DFT results

Within r²SCAN+SOC, the (11-20) surface of GaMg [#187] (4.7 Å film) is found to have a surface energy γ of 0.66 J m-2.

Within r²SCAN, the (100) surface of Y3Te2Se [#139] (8.4 Å film) is found to have a surface energy γ of 0.80 J m-2.

The (100) surface of Cd5S2Se3 [Imm2] (8.5 Å film) was studied in HSEsol, where its electron affinity χ equals 4.13 eV.

Within r²SCAN, the (001) surface of LaPt2Ge [Pnma] (8.8 Å film) is found to have a mean nearest-neighbor separation of 2.632 Å, a film thickness measured between the outermost atomic centers of 7.529 Å and a smallest interatomic separation of 2.467 Å.

Nb3TaO10 [#1] was studied in HSE06, where its cell parameter a equals 3.822 Å, its unit-cell parameter b equals 6.710 Å and its lattice constant c equals 7.894 Å.

Within r²SCAN, Bi4Ag4PbCa3 [#8] is found to have a calculated bandgap energy of 0.00 eV.

M-TaYO4 was studied in optB88-vdW, where its calculated largest gap near EF equals 4.144 eV and its calculated gap between the highest occupied and lowest unoccupied levels equals 4.144 eV. As measured, it has a band gap of 5.0 eV (transmittance).

NbCl3Br [#12] was studied in RS-DDH, where its calculated bandgap energy equals 2.67 eV.